InGa3As2Bi2 (#38)
functional: r²SCAN
remark: metallic, and in good metals electrons carry most of the heat; the lattice part leaves out scattering by electrons, so may be too high
min. optical phonon freq. at Γ (imag. as negative): 33.73 cm^-1
average κL at room temperature: 7.244 W/m-K
average κL at room temperature (isotopically pure): 7.277 W/m-K

SiGe (P-3m1), -1.5% biaxial strain in the (0001) plane
functional: HSE
relative change in the (0001) interplanar spacing: 0.460 %

LuZnSn2 (P4/nmm)
functional: SevenNet-0 (machine-learned potential)
min. optical phonon freq. at Γ (imag. as negative): 34.19 cm^-1

MgZrIrIn (#216)
functional: r²SCAN
cell volume per atom: 18 Å3/atom

Ti2C (#162)
functional: rSCAN
density of states within about 0.2 eV of the Fermi energy: 0.985 states/eV per atom

Mg2Zn2S3Se (#160)
functional: GGA-PBEsol
calculated lowest direct band-gap energy E_dir: 1.753 eV

MgPd3Ni2 (P-3m1)
functional: PET-OMat-S (machine-learned potential)
cell volume per atom: 14 Å3/atom

Sc2CrN3 (#139)
functional: PBEsol+DMFT
remark: not the ground state
largest local d moment surviving at long times in the paramagnet: 2.854 μ_B
largest instantaneous d-shell moment m_inst: 3.077 μ_B

CuSiO3 (#51), -0.5% biaxial strain parallel to (001)
functional: r2SCAN+D3(BJ)
remark: not the ground state
lattice constant a: 8.556 Å
length of lattice vector b: 2.815 Å
cell length c: 4.652 Å
density: 4.139 g/cm³
average distance from each atom to its closest neighbor: 1.682 Å
shortest O nearest-neighbour distance: 1.615 Å
measured: CuSiO3 (orthorhombic, CuGeO3 type, Pmma): a = 8.774, b = 2.833, c = 4.636 Å (powder, standard setting, X-ray diffraction, on the paper's own axes)

cubic CaF2
functional: r²SCAN
lattice constant a: 5.451 Å
density: 3.201 g/cm³
average distance from each atom to its closest neighbor: 2.360 Å
average nearest-neighbor distance around Ca (CN = 8): 2.360 Å
measured: a = 5.46 Å (fluorite, 298 K), density 3.18 g/cm³ (natural)

FrK2F3 (#164)
functional: r²SCAN
lattice constant a: 3.970 Å
cell length c: 9.696 Å
density: 4.495 g/cm³
average distance from each atom to its closest neighbor: 2.760 Å
shortest F nearest-neighbour distance: 2.709 Å
maximum first-shell bond length around fluorine: 3.011 Å

KLaSeTe (#160)
functional: HSE
calculated band gap: 2.4 eV

beta-WB (#63), under uniaxial strain of +1.2% in the [010] direction
functional: PET-OMat-S (machine-learned potential)
cell volume per atom: 11 Å3/atom
measured: unstrained WB (I41/amd): volume 10.27 Å³/atom (diffraction)

Ca2NiPtGa (Imm2), at 4.5 GPa
functional: GGA-PBEsol
calculated band gap: 0.0 eV

Rb4AuI3 (#65)
functional: HSE
calculated band gap: 3.8 eV

BaSrAgBi (F-43m), on the lattice of BaCaAgBi
functional: WC
density of states within about 0.2 eV of the Fermi energy: 0.068 states/eV per atom

NaAgHgGeSSe3 (#1)
functional: HSE
maximum first-shell bond length around sulfur: 2.680 Å

LiCaYF6 (#143)
functional: HSE
K0: 81 GPa

Cs2MoOBr5 (#107), -3% biaxial strain parallel to (001)
functional: r²SCAN
remark: without LO-TO splitting
highest Γ-point phonon frequency: 974 cm^-1

B4NP2As (#160)
functional: GGA-PBEsol
cell volume per atom: 11 Å3/atom

Rb5H4Cl (#71)
functional: GGA-PBEsol
GH: 8.66 GPa
Young's modulus (Voigt–Reuss–Hill average): 21.27 GPa
Poisson's ratio from the Hill-averaged bulk and shear moduli: 0.228
longitudinal sound speed in the polycrystalline material: 3.003 km s⁻¹
transverse elastic wave velocity in the polycrystal: 1.783 km s⁻¹

SrNiSn3 (#107)
functional: GGA-PBEsol
intrinsic resistivity at 300 K: 20 uOhm cm

Ag2GeS2Se (#36)
functional: PET-OMat-S (machine-learned potential)
GH: 15.02 GPa
Young's modulus (Voigt–Reuss–Hill average): 40.86 GPa
Poisson's ratio from the Hill-averaged bulk and shear moduli: 0.360
longitudinal sound speed in the polycrystalline material: 3.732 km s⁻¹
transverse elastic wave velocity in the polycrystal: 1.743 km s⁻¹
θD from elastic constants: 202.1 K

Sc3Se2O2 (#12)
functional: r²SCAN
average distance from the O site to its 5 nearest neighbors: 2.263 Å